DFT results

| Crystal | Symmetry | System | Method | Result | lab value |
|---|---|---|---|---|---|
| BeCd₃TeS₃ | No. 160 | - | evGW0@r2SCAN | calculated direct gap E_g,dir 2.279 eV | - |
| ordered Ga₀.₇₅Al₀.₂₅P₀.₂₅As₀.₇₅ | No. 25 | +1% biaxial strain in the (001) plane | HSE06 | calculated direct gap E_g,dir 1.828 eV | - |
| GaAlS₃ | No. 155 | - | PBEsol | calculated direct gap E_g,dir 1.654 eV | - |
| Mg₆HfO₈ | No. 225 | on the lattice of Mg6GeO8 | HSE06 | calculated direct gap E_g,dir 6.833 eV | - |
| ordered Al₀.₂₅In₀.₇₅As₀.₂₅Sb₀.₇₅ | No. 25 | - | r2SCAN+D4 | calculated direct gap E_g,dir 0.288 eV | - |
| BaCaZnSn | No. 216 | - | HSE06 | calculated direct gap E_g,dir 0.512 eV | - |
| AcSCl | No. 216 | -1% biaxial strain in the (111) plane | HSE06 | calculated direct gap E_g,dir 4.830 eV; energy difference ΔE with respect to the unstrained lattice 1.465 meV/atom; avg. in-plane stress (+ = tension) -0.753 GPa | - |
| BaSrAsI | R3m | +1.6% biaxial strain in the (11-20) plane, other dimensions held | vdW-DF2 | calculated direct gap E_g,dir 1.423 eV | - |
| Ba₃Y₄O₉ | No. 146 | - | GW (G0W0@r2SCAN) | calculated direct gap E_g,dir 4.804 eV | band gap = 5.59 eV (powder, diffuse reflectance) |
| KAsF₄ | No. 5 | +1.5% biaxial strain in the (001) plane | HISS | calculated direct gap E_g,dir 7.139 eV | - |
| ordered CdS₀.₂Se₀.₆Te₀.₂ | No. 160 | at 2 GPa | GW (G0W0@r2SCAN) | calculated direct gap E_g,dir 0.987 eV | - |
| ZrSn₃S₇Se | No. 156 | +3.38% shear strain between [11-20] and [1-100] | r2SCAN50 | calculated direct gap E_g,dir 4.274 eV | - |
| gallium niobate | No. 12 | - | DD-PBE0 | calculated direct gap E_g,dir 6.062 eV | - |
| RbNaMgO₂ | No. 15 | +3% biaxial strain in the (001) plane, other dimensions held | evGW0@r2SCAN | calculated direct gap E_g,dir 5.004 eV | - |
| calcium pyrophosphate | No. 12 | - | HSE06 | calculated direct gap E_g,dir 7.432 eV; hole conductivity effective mass (directional harmonic mean) 2.497 mₑ | - |
| rubidium hexabromotitanate(IV) | No. 87 | - | LDA | calculated direct gap E_g,dir 1.281 eV | - |
| KNbO3 | P4mm | - | HSE06 | calculated direct gap E_g,dir 3.906 eV | - |
| GaAl₂As₃ | No. 44 | at 4 GPa | PBEsol | calculated direct gap E_g,dir 1.613 eV | - |
| KLi₂Sb | No. 160 | - | HSE06 | calculated direct gap E_g,dir 1.022 eV | - |
| cesium lead bromide | No. 63 | - | HLE17 | calculated direct gap E_g,dir 3.748 eV | - |
| ordered Ga₀.₄Al₀.₆P₀.₈As₀.₂ | No. 44 | at 2 GPa | r2SCAN+rVV10 | calculated direct gap E_g,dir 1.810 eV | - |
| MgCdTeS | Pm | +1.8% shear strain between [001] and [010] | evGW0@r2SCAN | calculated direct gap E_g,dir 2.359 eV | - |
| BeCN₂ | No. 119 | at 5 GPa | GW (G0W0@HSE06) | calculated direct gap E_g,dir 6.829 eV | - |
| BaBiAsO₆ | No. 149 | on the lattice of SrBiAsO6 | r2SCAN | calculated direct gap E_g,dir 2.420 eV | - |